First-principles data

With r²SCAN+U fit to orders, Monte Carlo, we obtain for tavorite iron fluorosulfate (space group C2/c) (transition: Néel) an antiferromagnetic ordering temperature T_N by total-energy mapping of 114 K. Experiment gives Fe(SO4)F (C2/c) a Néel temperature of 100 K (by magnetic susceptibility).
Calculations on thallium nickel manganese chloride (Tl2NiMnCl6) (space group P4/mmm) with r²SCAN+U+rVV10 fit to orders, Monte Carlo yield an antiferromagnetic ordering temperature T_N by total-energy mapping of 251 K.
With r²SCAN+U fit to orders, Monte Carlo, we obtain for Y2MnFeO6 (space group P21/c) (transition: Néel) an antiferromagnetic ordering temperature T_N by total-energy mapping of 159 K.
With r²SCAN+U fit to orders, Monte Carlo, we obtain for KMn4NCl6 (space group Pma2) (transition: Néel) an antiferromagnetic ordering temperature T_N by total-energy mapping of 93 K.
Calculations on AgFeO2 (silver ferrite) (space group Pna21) (transition: Néel) with r²SCAN+U fit to orders, Monte Carlo yield an antiferromagnetic ordering temperature T_N by total-energy mapping of 671 K. Measurements on AgFeO2 (delafossite, R-3m) find a Néel temperature of 16 K.
Calculations on the Na-Mn-Bi compound NaMnBi (space group P4/nmm) (transition: Néel) with r²SCAN+rVV10 fit to orders, Monte Carlo yield an antiferromagnetic ordering temperature T_N by total-energy mapping of 361 K. In the lab, it shows a Néel temperature of 375 K (PbFCl type).
Calculations on cobalt rhodium selenide (CoRh2Se4) (space group Fd-3m) (transition: Néel) with r²SCAN+rVV10 fit to orders, Monte Carlo yield an antiferromagnetic ordering temperature T_N by total-energy mapping of 377 K.
Calculations on Rb2NiMnCl6 (space group P4/mmm) with r²SCAN+U fit to orders, Monte Carlo yield an antiferromagnetic ordering temperature T_N by total-energy mapping of 212 K.
With r²SCAN+U fit to orders, Monte Carlo, we obtain for CrF3 (chromium(III) fluoride) (space group R-3c) (transition: Néel) an antiferromagnetic ordering temperature T_N by total-energy mapping of 23 K. In experiments on it, the Néel temperature is 69.8 K (VF3 type, canted antiferromagnet).
Calculations on cesium beryllium manganese telluride (Cs2BeMn2Te4) (space group P42/nnm) (transition: Néel) with r²SCAN+rVV10 fit to orders, Monte Carlo yield an antiferromagnetic ordering temperature T_N by total-energy mapping of 180 K.
Calculations on Ba2MnTeO6 (space group Fm-3m) (transition: Néel) with r²SCAN+U fit to orders, Monte Carlo yield an antiferromagnetic ordering temperature T_N by total-energy mapping of 26 K. Experimentally, it has a Néel temperature of 20 K.
With r²SCAN+U fit to orders, Monte Carlo, we obtain for silver cobalt fluoride (AgCoF4) (space group Cmmm) an antiferromagnetic ordering temperature T_N by total-energy mapping of 50 K.
With r²SCAN+U+rVV10 fit to orders, Monte Carlo, we obtain for MnCl2 (manganese(II) chloride) (space group Pnnm) (transition: Néel) an antiferromagnetic ordering temperature T_N by total-energy mapping of 105 K. In the lab, MnCl2 (R-3m) shows a Néel temperature of 2 K (approximate, susceptibility anomaly, magnetic susceptibility).
With r²SCAN+rVV10 fit to orders, Monte Carlo, we obtain for Cr2CCl2 (space group P-3m1) (transition: Néel) an antiferromagnetic ordering temperature T_N by total-energy mapping of 1535 K.
With r²SCAN fit to orders, Monte Carlo, we obtain for CsMnCrSe2 (space group P42/mmc) (transition: Néel) an antiferromagnetic ordering temperature T_N by total-energy mapping of 532 K.
Calculations on barium bismuth iron oxide (Ba2BiFeO6) (space group Fm-3m) (transition: Néel) with r²SCAN+U fit to orders, Monte Carlo yield an antiferromagnetic ordering temperature T_N by total-energy mapping of 133 K.
Calculations on sodium chromium chloride (Na2CrCl4) (space group P21/c) with r²SCAN+U fit to orders, Monte Carlo yield an antiferromagnetic ordering temperature T_N by total-energy mapping of 6 K. In the lab, it shows a Néel temperature of 8.5 K (give or take 0.5, from the heat capacity, on a polycrystal).
Calculations on zinc manganese fluoride (ZnMnF4) (space group I41md) (transition: Néel) with r²SCAN+U fit to orders, Monte Carlo yield an antiferromagnetic ordering temperature T_N by total-energy mapping of 18 K. As measured, Mn0.5Zn0.5F2 (alloy, P42/mnm) has a Néel temperature of 21 K (single crystal, neutron scattering).
Calculations on VF4 (vanadium tetrafluoride) (space group P21/c) with r²SCAN+U+rVV10 fit to orders, Monte Carlo yield an antiferromagnetic ordering temperature T_N by total-energy mapping of 10 K.
Calculations on cesium nickel palladium fluoride (Cs2NiPdF6) (space group P4/mmm) (transition: Néel) with r²SCAN+U fit to orders, Monte Carlo yield an antiferromagnetic ordering temperature T_N by total-energy mapping of 483 K.
Calculations on iron uranium oxide (Fe2UO6) (space group P42/mnm) (transition: Néel) with r²SCAN+U fit to orders, Monte Carlo yield an antiferromagnetic ordering temperature T_N by total-energy mapping of 276 K.
Calculations on nickel iron vanadium oxide (NiFeVO5) (space group C2/c) (transition: Néel) with r²SCAN fit to orders, Monte Carlo yield an antiferromagnetic ordering temperature T_N by total-energy mapping of 347 K.
Calculations on lithium cobalt chloride (Li2CoCl4) (space group Cmmm) with r²SCAN+U fit to orders, Monte Carlo yield an antiferromagnetic ordering temperature T_N by total-energy mapping of 10 K. Experimentally, it has a Néel temperature of 6.8 K (by magnetic susceptibility, on a powder).
With r²SCAN+U fit to orders, Monte Carlo, we obtain for cesium iron oxide (CsFeO2) (space group I-42d) (transition: Néel) an antiferromagnetic ordering temperature T_N by total-energy mapping of 842 K.